Calculated properties

Task: estimate the DFT (r2SCAN) result for SrGe$_{2}$O$_{5}$ (space group C2/c, no. 15).
Answer: volume 12.0 Å³ per atom

Q: What does r2SCAN+rVV10 give for CsSbCl$_{3}$ (space group Pm$\bar{3}$m, no. 221)?
A: The volume is 32.9 Å³ per atom.

Task: estimate the DFT (r2SCAN) result for PrBiO$_{3}$ (space group R3c, no. 161).
Answer: volume 17.0 Å³ per atom

Q: What does HSE06+D3 give for (SF$_{3}$)(BF$_{4}$) (space group Pnma, no. 62)?
A: The volume is 13.6 Å³ per atom.
Experimentally, (SF3)(BF4) (Pnma) has a volume of 13.77 Å³/atom (diffraction).

Q: What does DFT (r2SCAN) give for Sc$_{3}$MgAl$_{7}$Ge (space group Pmmm, no. 47)?
A: The volume is 17.4 Å³ per atom.

Task: estimate the DFT (PBEsol) result for Mg$_{13}$Ag$_{12}$Al$_{4}$Ge$_{16}$ (space group I$\bar{4}$3m, no. 217).
Answer: volume 20.5 Å³ per atom

Q: What does r2SCAN+rVV10 give for CoNi2Pt2 (space group C2/m)?
A: The volume is 12.6 Å³ per atom.

Q: What does DFT (r2SCAN) give for TiWN2 (space group P4/mmm)?
A: The volume is 9.8 Å³ per atom.

Q: What does r2SCANh give for BaAg$_{2}$SiO$_{4}$ (space group I222, no. 23)?
A: The volume is 14.6 Å³ per atom.

Q: What does r2SCAN+rVV10 give for Pb2TeI2 (space group R-3m)?
A: The volume is 39.1 Å³ per atom.

Task: estimate the DFT (r2SCAN) result for K2Na2Ca2Hg2BiSbAs2 (space group Pmn21).
Answer: volume 28.1 Å³ per atom

Q: What does hybrid DFT (HSE06) give for rutile SnO$_{2}$ (space group P4$_{2}$/mnm, no. 136)?
A: The volume is 12.0 Å³ per atom.
Experiment gives SnO2 (P42/mnm) a volume of 11.91 Å³/atom (diffraction).

Task: estimate the DFT (r2SCAN) result for LiLuMg$_{2}$Cd$_{4}$Te$_{8}$ (space group P3m1, no. 156).
Answer: volume 34.0 Å³ per atom

Q: What does DFT (r2SCAN) give for KNiF$_{5}$ (space group P2$_{1}$, no. 4)?
A: The volume is 13.2 Å³ per atom.

Q: What does DFT (r2SCAN) give for MgIn$_{3}$N$_{4}$ (space group P$\bar{4}$3m, no. 215)?
A: The volume is 15.0 Å³ per atom.

Q: What does DFT (r2SCAN) give for Zr2RhIrGeTe (space group Pmm2)?
A: The volume is 20.1 Å³ per atom.

Q: What does r2SCAN+rVV10 give for FrLuO2 (space group Pbca)?
A: The volume is 22.7 Å³ per atom.

Q: What does r2SCAN+rVV10 give for OsGaAs (space group C2/m)?
A: The volume is 15.7 Å³ per atom.

Task: estimate the r2SCAN+U result for Cu$_{3}$Ta$_{7}$O$_{19}$ (space group P$\bar{1}$, no. 2).
Answer: volume 11.8 Å³ per atom

Task: estimate the DFT (r2SCAN) result for LiFeRhSi3 (space group P-3m1).
Answer: volume 11.7 Å³ per atom

Q: What does r2SCAN+D4 give for CuScGaF7 (space group P-1)?
A: The volume is 13.6 Å³ per atom.

Q: What does DFT (r2SCAN) give for Li$_{3}$Zr$_{2}$NbIrPt$_{2}$Ga$_{3}$ (space group Imm2, no. 44)?
A: The volume is 15.2 Å³ per atom.

Q: What does hybrid DFT (HSE06) give for BiCuTe2 (space group P3m1)?
A: The volume is 29.7 Å³ per atom.

Task: estimate the r2SCAN+rVV10 result for BaSr$_{2}$SnS$_{4}$ (space group Cm, no. 8).
Answer: volume 28.6 Å³ per atom